Simulation summary

DFT-PBE predicts that RbNaH2O2 (Pm) has a lattice constant a of 4.289 angstrom, a b-axis length of 4.126 angstrom, a c lattice constant of 6.126 angstrom, a D_calc of 2.293 g/cm^3, a mean nearest-neighbor separation of 1.507 angstrom and an avg. distance from Rb to its 15 NNs of 3.155 angstrom.
DFT-r2SCAN gives TaNbC (P3m1) a lattice constant a of 3.123 angstrom and a c lattice constant of 4.964 angstrom.
PBE+D3(BJ) predicts that W4Se5Te3 (No. 156) has a lattice constant a of 3.360 angstrom and a c lattice constant of 26.30 angstrom.
DFT-PBEsol predicts that CrWN2 (P-3m1) has a lattice constant a of 2.773 angstrom, a c lattice constant of 5.393 angstrom, a D_calc of 12.20 g/cm^3, a mean nearest-neighbor separation of 2.063 angstrom and an avg. distance from W to its 6 NNs of 2.157 angstrom.
DFT-PBE gives the As_Na defect in cubic Laves phase Au2Na (1 in 8) a lattice constant a of 7.917 angstrom, an average bond length at the dopant site (16 nearest neighbors) of 3.295 angstrom and a relative change in volume per atom of -0.715 %.
DFT-PBEsol gives B1 thallium monochloride a lattice constant a of 6.333 angstrom. Experimentally, TlCl (Fm-3m) has a = 6.3 Å (film).
DFT-PBEsol predicts that the In_Sn defect in kesterite copper zinc tin selenide (No. 82) (1 in 4) has a lattice constant a of 5.646 angstrom, a c lattice constant of 11.38 angstrom, an average bond length at the dopant site (4 nearest neighbors) of 2.592 angstrom and a relative change in volume per atom of -0.299 %.
DFT-PBEsol predicts that a sheet of SnS2 has a lattice constant a of 3.646 angstrom, a mean nearest-neighbor separation of 2.570 angstrom, a thickness d from the bottommost to the topmost atom of 2.949 angstrom and an avg. distance from Sn to its 6 NNs of 2.570 angstrom.
DFT-PBE gives the Ni_Zr defect in cubic barium zirconium oxide (No. 221) (1 in 7) a lattice constant a of 4.184 angstrom, an average bond length at the dopant site (6 nearest neighbors) of 1.985 angstrom and a relative change in volume per atom of -3.281 %.
DFT-PBE gives Ta substituting for Ti in HfZrTi2Si8 (Cm) (1 in 4) a lattice constant a of 7.245 angstrom, a b-axis length of 7.256 angstrom, a c lattice constant of 7.336 angstrom, an average bond length at the dopant site (10 nearest neighbors) of 2.710 angstrom and a relative change in volume per atom of 0.491 %.
DFT-PBE gives In2GaAs2Sb (No. 156) a lattice constant a of 4.383 angstrom and a c lattice constant of 10.80 angstrom.
DFT-PBE gives Nb2AsP (No. 7) a lattice constant a of 4.826 angstrom, a b-axis length of 4.826 angstrom, a c lattice constant of 6.277 angstrom, a D_calc of 7.176 g/cm^3, a mean nearest-neighbor separation of 2.570 angstrom and an angle β between the conventional lattice vectors a and c of 112.6 °.
DFT-PBEsol gives PdSi (P213) a lattice constant a of 4.824 angstrom, a D_calc of 7.958 g/cm^3, a mean nearest-neighbor separation of 2.556 angstrom and a minimum atomic pair distance r_min of 2.556 angstrom. As measured, PdSi (MnP type, Pnma) has a density of 7.693 g/cm³ (X-ray density).
DFT-PBE gives a two-dimensional structure of Bi2InSbTe3Se3 a lattice constant a of 4.219 angstrom, a b-axis length of 7.425 angstrom and a thickness d from the bottommost to the topmost atom of 7.374 angstrom.
DFT-PBEsol predicts that ZrTiAs2 (No. 187) has a lattice constant a of 3.696 angstrom and a c lattice constant of 12.38 angstrom.
DFT-r2SCAN predicts that Mg2HgZnO4 (No. 123) has a lattice constant a of 4.480 angstrom and a c lattice constant of 4.466 angstrom.
DFT-PBEsol gives Au4Al (No. 166) a lattice constant a of 2.980 angstrom and a c lattice constant of 32.65 angstrom.
DFT-PBEsol gives In4Al2P3Sb3 (P3m1) a lattice constant a of 4.299 angstrom and a c lattice constant of 21.09 angstrom.
DFT-PBE predicts that Li2TaNbO6 (No. 146) has a lattice constant a of 5.189 angstrom and a c lattice constant of 13.96 angstrom.
DFT-PBE predicts that the Sc_Hf defect in HfZr (No. 166) (25% Sc) has a lattice constant a of 3.189 angstrom, a c lattice constant of 15.64 angstrom, an average bond length at the dopant site (12 nearest neighbors) of 3.191 angstrom and a relative change in volume per atom of 0.350 %.
DFT-PBE gives trinickel tellurate (No. 146) a lattice constant a of 5.143 angstrom and a c lattice constant of 13.96 angstrom. Experiment gives Ni3TeO6 (R3) a = 5.11, c = 13.74 Å (trigonal (rhombohedral lattice), corundum-related, 300 K, hexagonal setting, X-ray diffraction).
DFT-r2SCAN gives the C_N defect (site 1 of 3) in HfNb2Mo3N6 (No. 187) (16.7% C) a lattice constant a of 2.955 angstrom, a c lattice constant of 16.70 angstrom, an average bond length at the dopant site (6 nearest neighbors) of 2.181 angstrom and a relative change in volume per atom of 0.314 %.
DFT-PBEsol predicts that the C_N defect (site 2 of 3) in In3GaN3As (No. 8) (under +1% of biaxial strain in the (11-20) plane (on the ordered crystal's own axes), 1 in 12) has a lattice constant a of 6.245 angstrom, a b-axis length of 3.527 angstrom, a c lattice constant of 12.43 angstrom, an average bond length at the dopant site (4 nearest neighbors) of 2.146 angstrom and a relative change in volume per atom of 0.023 %.
DFT-PBE predicts that TaWMo (No. 156) has a lattice constant a of 4.533 angstrom, a c lattice constant of 2.795 angstrom, a D_calc of 15.38 g/cm^3, a mean nearest-neighbor separation of 2.767 angstrom and a minimum atomic pair distance r_min of 2.762 angstrom.
DFT-PBEsol gives Mg2SnSiAs4 (No. 5) (under -3% of biaxial strain in the (110) plane) a lattice constant a of 8.229 angstrom, a b-axis length of 10.96 angstrom and a c lattice constant of 5.997 angstrom.
DFT-PBEsol predicts that the Si_As defect in β-trimagnesium diarsenide (1 in 12) has a lattice constant a of 4.277 angstrom, a c lattice constant of 6.636 angstrom, an average bond length at the dopant site (7 nearest neighbors) of 2.717 angstrom and a relative change in volume per atom of 0.063 %.
DFT-PBE predicts that Ge11Si (No. 1) has a lattice constant a of 4.064 angstrom, a b-axis length of 7.013 angstrom and a c lattice constant of 10.72 angstrom.
DFT-PBEsol predicts that In4Al2As3Sb3 (No. 156) has a lattice constant a of 4.374 angstrom and a c lattice constant of 21.44 angstrom.
DFT-PBE gives the F_N defect in TaNbCN (No. 156) (under -2.4% of biaxial strain in the (0001) plane (on the ordered crystal's own axes), 25% F) a lattice constant a of 3.189 angstrom, a c lattice constant of 6.171 angstrom, an average bond length at the dopant site (4 nearest neighbors) of 2.440 angstrom and a relative change in volume per atom of 2.217 %.
DFT-PBEsol gives the F_O defect (site 1 of 10) in Ta3VO10 (No. 6) (10% F) a lattice constant a of 3.808 angstrom, a b-axis length of 3.910 angstrom, a c lattice constant of 12.79 angstrom, an average bond length at the dopant site (2 nearest neighbors) of 1.988 angstrom and a relative change in volume per atom of 2.091 %.
DFT-r2SCAN predicts that the N_O defect in a sheet of CdH2O2 (1 in 14) has a lattice constant a of 3.514 angstrom, a thickness d from the bottommost to the topmost atom of 4.245 angstrom, an avg. dopant–NN distance of 1.024 angstrom and a ΔA_atom/A_atom of -0.364 %.
DFT-r2SCAN gives the Ga_Cd defect (next to 6 Se) in Cd2SnSSe2 (No. 156) (25% Ga) a lattice constant a of 4.020 angstrom, a c lattice constant of 9.887 angstrom, an average bond length at the dopant site (6 nearest neighbors) of 2.794 angstrom and a relative change in volume per atom of -1.698 %.